r²SCAN+D3(BJ) gives tetragonal InSbSe2 [P4/mmm, tetragonal] a volume of 25 Å³ per atom.
PET-MAD-S 1.6 (machine-learned potential) gives rhombohedral CsClF6 [R-3, rhombohedral] a volume of 17 Å³ per atom.
HSE12s gives tetragonal SnAl4Pt [P4/mmm, tetragonal] a volume of 20 Å³ per atom.
DFT-r2SCAN gives monoclinic Ga2Cu2Se3S [C2, monoclinic] (pressure: 3 GPa) a volume of 20 Å³ per atom.
HISS predicts that Zr3Rh2NiGa3 [P-62m] has a volume of 16 Å³ per atom.
r²SCAN+D3(BJ) predicts that cubic AuSr2As [Fm-3m, cubic] has a volume of 27 Å³ per atom.
DFT-r2SCAN gives trigonal Be2CaP2 [P-3m1, trigonal] a volume of 16 Å³ per atom.
DFT-PBEsol predicts that cubic Mg2Si (magnesium silicide) [Fm-3m, cubic] (biaxial ε_∥ = +2%, (111) plane) has a volume of 22 Å³ per atom. Measurements on unstrained Mg2Si (Fm-3m) find a volume of 21.22 Å³/atom (diffraction).